Computed values

Ru9Pt in #187, at 10 GPa | r²SCAN | electronic density of states near the Fermi level (within about 0.2 eV) 0.816 states/eV per atom
BaCaCdSb2 in Cmc21 | GGA-PBEsol | computed direct gap Eg,dir 0.478 eV
ordered Sc2In0.5Ga0.5N in #187 | LDA | E_f -1.44 eV per atom
LiAu2 in Fd-3m | OFR2 | average volume per atom 18.8 Å3/atom
La2NTeF in C2/m | GGA-PBEsol | E_f -2.34 eV per atom
CdHgZn3Se5 in Imm2, +3% biaxial strain in the (001) plane | mBJ | computed VBM–CBM gap 1.74 eV
Tl2PbBr4 in C2/m, -2.4% uniaxial strain along [100] | GGA-PBEsol | average volume per atom 34.4 Å3/atom
NaZrPO5 in C2/c, +2.4% biaxial strain in the (001) plane | GGA-PBEsol (remark: doubtful) | orientationally averaged effective hole mass (harmonic average) 0.864 mₑ
MnCoS2 in #115 | LDA | electronic density of states near the Fermi level (within about 0.2 eV) 0.675 states/eV per atom | ⟨vF⟩ 2.224 10⁵ m/s
Mg3YLu2Pd2Au in #38 | vdW-DF-C09 (remark: doubtful: it includes the strain energy of another functional's geometry) | E_f -0.65 eV per atom
Fr3HBr2 in P-3m1 | PET-MAD-S 1.6+D3(BJ) (machine-learned potential) | bulk modulus K 12 GPa
CoNiAs in #216 | PET-OMat-S (machine-learned potential) | E_f -0.17 eV per atom
Rb3TcO4 in #121 | mBJ | electron band mass 3.28 mₑ
AgCuF6 in P312, +1.2% shear strain between [1-100] and [0001] | r²SCAN | optical reflectance for 589 nm light 40.02 % | refractive index n (λ = 589 nm) 1.834 | extinction coefficient at 589 nm 2.049 | refractive index n (λ = 193 nm) 0.783 | extinction coefficient at 193 nm 0.191
Ti6Y2N in #164 | GGA-PBEsol (remark: without LO-TO splitting) | highest optical phonon frequency at Γ 591 cm-1
Pd3Cu3Au2 in #65, +1% biaxial strain in the (001) plane | r²SCAN | maximum first-shell bond length around copper 2.822 Å | εzz (z normal to the (001) plane) -1.478 %
Ag9InSn2 in #187 | GGA-PBEsol | average volume per atom 18.6 Å3/atom
21H-silicon carbide, +2% biaxial strain in the (0001) plane | GGA-PBEsol | average volume per atom 10.7 Å3/atom [lab value: unstrained SiC (51-layer polytype, R3m): volume 10.34 Å³/atom (diffraction)]
PbZn2STe2 in #44 | PET-OMat-S (machine-learned potential) | E_f -0.41 eV per atom
HfNb2MoC4 in C2/m | M06-SX | electronic density of states near the Fermi level (within about 0.2 eV) 0.267 states/eV per atom
Mn3Ge in #194, at 16 GPa | LDA | computed VBM–CBM gap 0.00 eV [lab value: Mn3Ge (phase not stated) at ambient pressure: band gap 0 eV (a metal, no gap)]
Nb6AlAu in Pm-3 | HSE (remark: doubtful: it includes the strain energy of another functional's geometry) | E_f -0.17 eV per atom
ordered Sr5N2Se0.5S1.5 in #1 | GGA-PBEsol | orientationally averaged effective hole mass (harmonic average) 1.916 mₑ | G_VRH 25.12 GPa | Hill-averaged Young's modulus 64.77 GPa | Poisson's ratio (Voigt–Reuss–Hill average) 0.289 | longitudinal wave speed cL in a polycrystal 4.525 km s⁻¹
ordered In0.5Ga0.5P0.25As0.25Sb0.5 in #38 | HSE | computed direct gap Eg,dir 0.221 eV
Co3Cu3Al2 in #38 | PET-OMat-S (machine-learned potential) | average volume per atom 11.8 Å3/atom
Cd3PtAu2 in #123 | PET-OMAD-S (machine-learned potential) | min. optical phonon freq. at Γ (imag. as negative) 43.72 cm-1
Zr5VC6 in #12 | OFR2 | electronic density of states near the Fermi level (within about 0.4 eV) 0.282 states/eV per atom
Ta2TiSi3C6 in #156, +3% biaxial strain in the (11-20) plane | LAK (remark: doubtful: the average over energy may be far from the value at the Fermi level itself, and can even change the other way) | electronic density of states near the Fermi level (within about 0.4 eV) 0.280 states/eV per atom
Ba3HfMn2O9 in #164, +3% shear strain between [0001] and [11-20] | PBEsol+U | net magnetization 0.00 μB per atom
Ga2AlN3 in P3m1, +2% biaxial strain in the (0001) plane | HSE | average volume per atom 11.4 Å3/atom
ZrW2TaSi4 in C2/m | GGA-PBEsol | average nearest-neighbor distance at the 4-coordinate Ta site 2.614 Å
PbMoF6 in #166 | GGA-PBEsol | net magnetization 0.25 μB per atom